First-principles data

EuC2 (I4/mmm, No. 139) / GGA-PBEsol / mean atomic volume: 16 Å^3/atom [observed: EuC2 (C2/c): volume = 18.70 Å³/atom (298 K, diffraction)]
Rb2CaCl2I2 (I4/mmm, No. 139), at 4.5 GPa / MACE-MPA-0 (machine-learned potential) / mean atomic volume: 33 Å^3/atom